Calculated properties

rubidium gallium indium chloride RbGaIn2Cl6 (R3)
functional: HSE06 hybrid DFT
theoretical energy band gap: 3.96 eV

barium iridium bromide BaIrBr6 (R-3m)
functional: DFT-LDA
theoretical energy band gap: 0.00 eV

barium selenide BaSe2 (I4/mcm), at the lattice parameters of CaSe2
functional: revTPSS
theoretical energy band gap: 0.93 eV

gallium tantalum oxide GaTaO4 (Cmmm)
functional: HSE06 hybrid DFT
theoretical energy band gap: 3.70 eV
experiment: GaTaO4 (P2/c): band gap = 4.61 eV (powder, diffuse reflectance)